rhombohedral InSbSTe2 [R3m] by DFT (PBEsol) -> volume 27.1 Å³/atom
tetragonal ordered Ga0.5Al0.5P [P-4m2] by CHGNet 0.3.0 (machine-learned potential) -> elastic constant C44 23.91 GPa, Poisson's ratio (Hill average) 0.389, Vickers hardness (empirical estimate) 2.677 GPa, longitudinal speed of sound in a polycrystal 5.556 km/s, transverse speed of sound in a polycrystal 2.372 km/s, elastic Debye temperature 289.8 K
Ca2LuTaO6 [P4/mmm] by DFT (PBE) (remark: doubtful) -> hole mass (harmonic mean over directions) 0.783 m_e
monoclinic ordered Al2Se1.5Te1.5 [P2/m], +1.5% biaxial strain parallel to (001) by PBE+D3(BJ) -> lattice constant a 6.710 Å, lattice constant b 3.878 Å, lattice constant c 9.447 Å, density 5.022 g/cm³, mean distance to the nearest neighbour 2.603 Å, shortest distance from Te to its first shell of neighbours 2.658 Å
hexagonal BN by PBE0 -> calculated band gap 5.52 eV; vs experimental value: band gap = 5.8 eV (hexagonal, 298 K)
zinc-blende BP [F-43m] by GW (G0W0 from PBE) -> calculated smallest direct gap 4.284 eV; vs experimental value: BP (F-43m): smallest direct gap = 4.25 eV (film, photo- and electroreflectance)
monoclinic TaNb3V2C6 [C2/m], -0.8% [010] uniaxial strain by DFT (PBEsol) -> density of states within about 0.4 eV of the Fermi level 0.422 states/eV per atom, energy relative to the unstrained cell 1.094 meV/atom, uniaxial stress, positive in tension -4.141 GPa
VSe2, isolated sheet, in the unit cell of MoSe2 by DFT (PBE) -> largest spin moment on one atom 0.991 μB